Experiment gives HoN (Fm-3m) a volume of 14.47 Å³/atom (diffraction).
Task: estimate the DFT-r2SCAN result for HoN (space group Fm-3m).
Answer: volume 14.3 Å³/atom

Q: What does r²SCAN+rVV10 give for SBr4Cl2 (space group P1)?
A: The calculated band gap is 1.93 eV.

Task: estimate the r²SCAN+U fit to orders, Monte Carlo result for TlCrCl3 (space group C2221) (transition: Néel).
Answer: Néel temperature by the fit to orders 146 K

Q: What does r²SCAN+U give for FeAsO4 (iron(III) arsenate) (space group I-4)?
A: The shear modulus is 10.5 GPa and the Young's modulus is 26 GPa.

In experiments on CoSbS (Pmn21), the density is 6.89 g/cm³ (costibite, calculated from cell, X-ray).
Q: What does r²SCAN+rVV10 give for costibite cobalt sulfoantimonide?
A: The density is 7.00 g/cm³, the energy above competing phases is 13 meV/atom and the cohesive energy is 4.01 eV/atom.

As measured, MnFe2O4 (Fd-3m) has a saturation magnetisation of 0.51 T (298 K). As measured, MnFe2O4 (spinel, Fd-3m) has an ordered moment of 4.6 μB (powder, for Mn, 4.2 K, mean over tetrahedral A site, about 81% Mn, rest Fe, neutron diffraction).
Task: estimate the r²SCAN+U result for MnFe2O4 (manganous ferrite) (space group I-42m) (remark: the magnetic order is undecided).
Answer: largest atomic moment 4.00 μB, magnetisation 0.00 T and lead of parallel spins over the best other order -278.7 meV per magnetic atom

Q: What does DFT-r2SCAN give for LiLa2RhO6 (space group P21/c)?
A: The largest atomic moment is 0.90 μB, the magnetisation is 0.19 T, the size of the spin polarisation at Fermi level is 100 % and the lead of parallel spins over the best other order is 11 meV per magnetic atom.

Task: estimate the r²SCAN+rVV10 result for Cd5S4Cl2 (space group Cm).
Answer: volume 25.9 Å³/atom

Task: estimate the DFT-HSE06 result for La2LuAlO6 (space group R-3).
Answer: calculated least direct gap 6.21 eV

Q: What does DFT-r2SCAN give for CsCoFeO4 (space group I-4)?
A: The volume is 20.2 Å³/atom.

Task: estimate the DFT-r2SCAN result for GdPt2Ge2 (space group P21/c).
Answer: largest atomic moment 7.08 μB, magnetisation 0.00 T, size of the spin polarisation at Fermi level 0.0 % and lead of parallel spins over the best other order -3 meV per magnetic atom

Q: What does DFT-PBE give for Hf2SbS4Br3 (space group P-3)?
A: The formation energy is -1.20 eV/atom.

Task: estimate the a study of an altermagnet's splitting in HSE06 (with r²SCAN's k-mesh correction) result for KMn2CuAs2 (space group I41md) (remark: from a coarse k-mesh).
Answer: mean altermagnetic splitting in HSE06 0.147 eV

Task: estimate the RPBE against the same mixture result for Ba2BiTaO6 (space group R-3) (compare: mixture).
Answer: energy in RPBE above the mixture of its competing phases 20 meV per atom

Q: What does DFT-r2SCAN give for Na2Au (space group Pnma)?
A: The formation energy is -0.23 eV/atom.

Task: estimate the DFT-r2SCAN result for ordered Ba0.5Sr0.5ReO3 (space group P4/mmm).
Answer: formation energy -2.31 eV/atom

Q: What does r²SCAN+rVV10 give for Li2CaC (space group Fm-3m)?
A: The magnetic moment is 0.00 μB/atom.

Q: What does DFT-r2SCAN give for Hf5NiSb3 (space group P63/mcm)?
A: The magnetic moment is 0.00 μB/atom.

Task: estimate the r²SCAN+rVV10 result for Cs2Na2TiTe4 (space group C222).
Answer: volume 41.3 Å³/atom

Q: What does G0W0 from r²SCAN give for strontium bromapatite (Sr5(PO4)3Br)?
A: The least direct gap by G0W0 from r2SCAN is 8.17 eV and the excess of the least direct gap over the band gap by G0W0 from r2SCAN is 0.09 eV.

Task: estimate the DFT-r2SCAN result for GdReC2 (space group P63/mmc).
Answer: largest atomic moment 6.89 μB, magnetisation 1.65 T, size of the spin polarisation at Fermi level 27 % and lead of parallel spins over the best other order 1 meV per magnetic atom

Task: estimate the DFT-r2SCAN result for CeRu6B4 (space group P-6).
Answer: volume 12.3 Å³/atom

Task: estimate the DFT-r2SCAN result for FeNb3Se6 (space group P6322).
Answer: density 6.59 g/cm³, cohesive energy 4.84 eV/atom and states at Fermi level 0.49 per eV per atom

Measurements on CsSbSe2 (P21/c) find a volume of 35.65 Å³/atom (diffraction).
Q: What does r²SCAN+rVV10 give for CsSbSe2 (space group P21/c)?
A: The volume is 35.2 Å³/atom.